First-principles data

alpha-Ca
functional: r2SCAN+D4
elastic modulus C44: 18.46 GPa
isotropic Poisson ratio (VRH): 0.286
polycrystalline longitudinal sound velocity: 4.561 km/s
transverse elastic wave velocity in the polycrystal: 2.498 km/s
θ_D from the mean sound velocity: 237.0 K
experimental value: C44 16.3 GPa (fcc, single crystal, 295 K), Poisson's ratio 0.31 (348 K), longitudinal speed of sound 4180 m/s (fcc (A1), 348 K), transverse speed of sound 2210 m/s (fcc (A1), 348 K), Debye temperature 230 K (fcc, low-temperature value)

NaSbF6 in No. 225, +1.6% [110] uniaxial strain
functional: PBE0@PBE
calculated lowest direct band-gap energy E_dir: 8.215 eV

CoFe in P21/m
functional: TPSS
magnetic moment: 2.20 μB per atom
experimental value: CoFe (Pm-3m): saturation moment per atom 2.42 μB (ordered alloy)

ordered NaTa0.5Nb0.5O3 in No. 5
functional: SevenNet-l3i5 (machine-learned potential)
remark: without LO-TO splitting
ω_max(Γ): 717 cm-1

ordered Cs0.5Li0.5Se in No. 194
functional: PBE+D4
hole effective mass (harmonic mean over directions): 0.997 m0

trigonal Te, (0001) plane strained biaxially by +1.5%, remaining dimensions unchanged
functional: PBEsol+D3
energy difference ΔE with respect to the unstrained lattice: 3.598 meV atom⁻¹
average in-plane stress (tensile positive): 1.178 GPa

Ga2AlAs3 in No. 44, biaxial ε_∥ = -2%, (001) plane
functional: SevenNet-l3i5 (machine-learned potential)
remark: without LO-TO splitting
ω_max(Γ): 339 cm-1

Sr3AlAs3 in Cmce, -4.5% uniaxial strain along [100], other dimensions held
functional: r2SCAN
avg. NN distance r_NN: 2.711 angstrom
shortest Sr–neighbor distance in the first coordination shell: 3.042 angstrom
distance from Sr to its farthest first-shell neighbor: 3.634 angstrom

Ta2Nb2WC5 in No. 166, biaxial ε_∥ = +1%, (0001) plane
functional: PET-MAD-S 1.6 (machine-learned potential)
cell volume per atom: 11.1 Å³/atom

Sr2TiNbO6 in P4/mmm, -0.8% biaxial strain in the (100) plane
functional: PBE
cell volume per atom: 12.7 Å³/atom

PtCuAl2 in P2/m, +1.5% biaxial strain in the (001) plane
functional: PBEsol
lattice parameter a: 4.484 angstrom
b lattice parameter: 2.874 angstrom
unit-cell edge length c: 4.769 angstrom
ρ: 9.108 g cm⁻³
avg. NN distance r_NN: 2.591 angstrom
shortest Pt–neighbor distance in the first coordination shell: 2.591 angstrom

YAl2InN4 in No. 25
functional: PET-OMat-S+D3(BJ) (machine-learned potential)
cell volume per atom: 10.9 Å³/atom

CsCrP2Te7 in No. 5
functional: PBE
largest atomic spin magnetic moment: 2.848 μ_B

InAlO3 in No. 140
functional: PBEsol
calculated bandgap: 0.82 eV

TiS2 in No. 164, biaxial ε_∥ = +1%, (0001) plane
functional: PBE+D3(BJ)
lattice parameter a: 3.391 angstrom
unit-cell edge length c: 5.489 angstrom
ρ: 3.402 g cm⁻³
avg. NN distance r_NN: 2.416 angstrom
shortest Ti–neighbor distance in the first coordination shell: 2.416 angstrom
distance from Ti to its farthest first-shell neighbor: 2.416 angstrom
experimental value: unstrained TiS2 (C6 (CdI2 type), P-3m1): a = 3.407, c = 5.695 Å (298 K, near-stoichiometric, slightly Ti-rich); unstrained TiS2 (hexagonal, P-3m1): density 3.22 g/cm³

ordered Ge2.5Si0.5N4 in No. 166
functional: PBEsol
calculated lowest direct band-gap energy E_dir: 2.127 eV

TiHf2NbC4 in C2/m, -0.8% biaxial strain in the (100) plane
functional: PBEsol
density of states N(E) averaged over approximately E_F ± 0.2 eV: 0.231 states/eV per atom
energy difference ΔE with respect to the unstrained lattice: 2.652 meV atom⁻¹
average in-plane stress (tensile positive): -4.748 GPa

2H-SiC in P63mc, +2.4% biaxial strain in the (10-10) plane
functional: PET-MAD-S 1.6 (machine-learned potential)
cell volume per atom: 10.8 Å³/atom
experimental value: unstrained SiC (P63mc): volume 10.34 Å³/atom (diffraction)

NbTa2 in No. 164, lattice fixed to that of NbMo2
functional: r2SCAN
density of states N(E) averaged over approximately E_F ± 0.2 eV: 1.171 states/eV per atom
average Fermi velocity: 5.483 10⁵ m/s

ordered ScAl0.5Ga0.5O3 in No. 146, biaxial ε_∥ = +2.4%, (0001) plane
functional: PBEsol
cell volume per atom: 10.5 Å³/atom

α-MgH2
functional: r2SCAN
static k value: 9.3

Ca3CSe in Pm-3m
functional: PBEsol
cell volume per atom: 23.4 Å³/atom

TiO2 in P21/c, on the lattice of ZrO2
functional: PBE
hole effective mass (harmonic mean over directions): 1.485 m0
experimental value: unstrained TiO2 (anatase, I41/amd): hole mass 0.8 m_e

cubic SrTiO3 in No. 221, biaxial ε_∥ = -3%, (001) plane
functional: HSE06
calculated lowest direct band-gap energy E_dir: 3.611 eV
experimental value: unstrained SrTiO3 (cubic perovskite, Pm-3m): smallest direct gap 3.75 eV (Γ-Γ)